Computed values

r²SCANh predicts that Ca2H7Y (space group #44) has a formation energy of -0.65 eV/atom.
r²SCAN+U predicts that Mn3O4Sr (space group #223) has a formation energy of -2.02 eV/atom.
DFT-PBE gives Ag2Cs12S5 (space group #44) a formation energy of -0.77 eV/atom.
DFT-r2SCAN predicts that MgMn2MoO6 (space group #146) has a crystal density of 4.99 g/cm³ and an E_coh per atom of 5.32 eV/atom.
r²SCAN+D4 gives HHgI (space group #129) an atomic volume of 31.7 A^3/atom.
DFT-r2SCAN predicts that HgIn (space group #166) has an atomic volume of 25.8 A^3/atom. When it is measured, the volume is 24.34 Å³/atom (diffraction).
DFT-PBE gives LaRh3S2Sn (space group #166) an atomic volume of 20.2 A^3/atom.
DFT-r2SCAN predicts that Bi3Cd2In4 (space group #166) has an atomic volume of 28.3 A^3/atom.
DD-r²SCANH with spin-orbit coupling predicts that strontianite (CO3Sr) (space group #62) has a DD-r2SCANH minimum direct gap minus fundamental gap of 0.03 eV.
the learned potential PET-MAD, at its own relaxed structure and not DFT's gives CdHgPt2 (space group #62) an equilibrium volume predicted by a machine-learned interatomic potential of 17.39 A^3/atom, a MLIP formation energy (MLIP-relaxed structures) of -0.198 eV/atom and a MLIP energy above competing phases (MLIP-relaxed structures) of 68 meV per atom.
r²SCAN+U predicts that K5Lu6O13V (space group #187) has a formation energy of -3.10 eV/atom.
DFT-r2SCAN gives CsF3O3Ti2 (space group #80) a crystal density of 4.07 g/cm³, an energy relative to competing phases of -9 meV per atom and an E_coh per atom of 5.80 eV/atom.
diffusion Monte Carlo on cohesion (with LDA's fixed nodes, against r²SCAN) gives Be2HN (space group #166) a change in cohesive energy on going from DFT to diffusion QMC of -0.20 eV/atom.
r²SCAN+rVV10 gives NaPRhZn2 (space group #129) a formation energy of -0.38 eV/atom.
DFT-r2SCAN predicts that FeLiO2 (space group #66) has a crystal density of 4.41 g/cm³ and an E_coh per atom of 4.87 eV/atom. Measurements on FeLiO2 (cubic, Fm-3m) find a density of 4.368 g/cm³ (single crystal).
Slack's formula on r²SCAN's elastic constants predicts that NaMoF4 (space group C2/c) has a phonon thermal conductivity at T = 300 K (Slack model) of 2.3 W/(m·K).
DFT-r2SCAN gives Co2SSe3 (space group #148) a magnetization M of 0.33 μB per atom.
DFT-r2SCAN gives TlHgF3 (space group R3c) an atomic volume of 17.7 A^3/atom.
DFT-r2SCAN predicts that spinel GeNi2O4 has a crystal density of 6.07 g/cm³, an energy relative to competing phases of -47 meV per atom and an E_coh per atom of 5.01 eV/atom.
DFT-r2SCAN predicts that NaGaH4 (space group I41/a) has a magnetization M of 0.00 μB per atom.
DFT-r2SCAN gives Gd2O (space group Pn-3m) a crystal density of 7.38 g/cm³, an E_coh per atom of 5.54 eV/atom and a N(EF) of 0.548 per eV per atom.
PBE+U gives Cs2F7Fe (space group #225) a crystal density of 3.83 g/cm³.
r²SCAN with spin-orbit coupling predicts that 2H-WTe2 (space group P63/mmc) has a r2SCAN+SOC band gap of 0.79 eV. In experiments on WTe2 (Pmn21), the band gap is 0.07 eV (nanostructure, 1 layer, micro-focus laser ARPES at 30-40 K).
DFT-PBE predicts that Sc2TiPt5 (space group P4/mmm) has an atomic volume of 16.4 A^3/atom.